Computed values

Calculations on a (110) slab of aluminum arsenide (about 10 Å thick, with Sb for the outermost As) with PBE yield a ⟨d<sub>NN</sub>⟩ of 2.489 Å, a distance between the outermost atomic planes of 9.113 Å and a nearest-neighbor distance between a substituted site and the rest of the film of 2.598 Å. With r²SCAN, we obtain for a neutral S vacancy (site 1 of 3) in a sheet of W4SeS7 (36-atom cell) (remark: doubtful) a conduction band minimum below the vacuum level of 4.52 eV. With PBE, we obtain for tin-site aluminum in SnGeSiN<sub>4</sub> [I2<sub>1</sub>2<sub>1</sub>2<sub>1</sub>] (1 in 4) a total spin moment m<sub>s</sub> of the cell of 1 μ_B and a maximum local spin moment of 0.107 μ_B. Calculations on a sheet of SiTe2 with LDA yield a WF of 4.96 eV. Calculations on a (11-20) slab of ordered Al<sub>0.5</sub>Ga<sub>0.5</sub>As [P3m1] (4.0 Å film) with PBE+D3(BJ) yield a conduction band minimum below the vacuum level of 3.55 eV. Calculations on ordered CdTe<sub>0.5</sub>S<sub>0.5</sub> [P-4m2] with PBE yield a speed of sound (shear waves, polycrystal) of 1.675 km/s and a θ<sub>D</sub> from elastic constants of 178.6 K. Experimentally, bulk AlN (wurtzite, P63mc) has a band gap of 6.1 eV (single crystal, 1.7 K, optical reflectance plus estimated exciton binding energy). With rVV10, we obtain for an ultrathin sheet of aluminum nitride [P-6m2] (4 layers) a calculated band gap E<sub>g</sub> of 2.21 eV. With rev-vdW-DF2, we obtain for InB<sub>2</sub>N<sub>3</sub> [P6<sub>3</sub>/mcm] a cell volume per atom of 12.2 A^3/atom. With HSE06, we obtain for TaZrCN [P3m1] a calculated band gap E<sub>g</sub> of 0.00 eV. Calculations on a (111) slab of nickel disilicide [Fm-3m] (15.7 Å film) with PBE yield a ⟨d<sub>NN</sub>⟩ of 2.344 Å, a height difference between the highest and lowest nuclei in the film of 13.95 Å and a smallest interatomic separation of 2.325 Å. Calculations on CoNi2SiGe5 [Imm2] with PBE yield an average DOS within approximately ±0.4 eV of the Fermi level of 0.367 states/eV per atom and a mixing enthalpy with respect to Immm CoNi<sub>2</sub>Si<sub>6</sub> and Immm CoNi<sub>2</sub>Ge<sub>6</sub> of 17.10 meV atom⁻¹. Calculations on a sheet of VSn2SSe5 [Cm] (2 layers) with PBE+D3(BJ) yield a cleaving energy of 0.41 J m⁻². With MACE-MPA-0 (machine-learned potential), we obtain for In<sub>3</sub>GaScAlN<sub>6</sub> [Cm] an E<sub>f</sub> of -0.54 eV per atom. Calculations on a (001) slab of D1a WNi<sub>4</sub> (3.6 Å film) with PBE yield a WF of 4.96 eV. Calculations on the (11-20) surface of HgMgTe2 [R3m] (6.9 Å film) with PBEsol yield a VBM depth below vacuum of 5.25 eV. Calculations on SnSi3GeC3 [Cm] with GFN1-xTB (tight binding) yield a calculated band gap E<sub>g</sub> of 0.00 eV. With PBEsol, we obtain for a (001) slab of ordered Sn<sub>0.5</sub>Ge<sub>0.5</sub>O<sub>2</sub> (about 8 Å thick ({101} on the underlying tetragonal axes), with S for the outermost O) a conduction band minimum below the vacuum level of 5.77 eV. With LDA, we obtain for ordered Mg<sub>0.5</sub>Zn<sub>0.5</sub>F<sub>2</sub> [Cmmm] a calculated largest gap near E<sub>F</sub> of 4.840 eV and a calculated HOMO-LUMO energy gap ΔE<sub>HL</sub> of 4.840 eV. Calculations on the (010) surface of KNO3 phase IV [Pnma] (5.3 Å film) with LDA yield a conduction band minimum below the vacuum level of 2.88 eV. Calculations on a (100) slab of α-TiPt (6.9 Å film) with PET-MAD-S 1.6 (machine-learned potential) yield a surface energy of 1.91 J m⁻². Calculations on germanium-site antimony in B20 rhodium germanide [P2<sub>1</sub>3] (1 in 16) with optB88-vdW yield an average DOS within approximately ±0.4 eV of the Fermi level of 0.308 states/eV per atom. Calculations on a neutral Sn vacancy in ZrPdSn [F-43m] (24-atom cell, from the pure elements) with MACE-MPA-0+D3(BJ) (machine-learned potential) yield an E<sub>form</sub> of 4.33 eV. Calculations on a neutral missing tantalum atom in a sheet of tantalum disulfide (36-atom cell, S-rich) with optB88-vdW (remark: doubtful: it includes the strain energy of another functional's geometry) yield an E<sub>form</sub> of -0.50 eV. In experiments on WO2 (P21/c), the density is 11.05 g/cm³. With PBE, we obtain for rutile tungsten dioxide [P4<sub>2</sub>/mnm] a lattice parameter a of 5.007 Å, a c-axis length of 2.708 Å, a calculated density of 10.56 g/cm^3, a ⟨d<sub>NN</sub>⟩ of 1.985 Å and a smallest interatomic separation of 1.985 Å.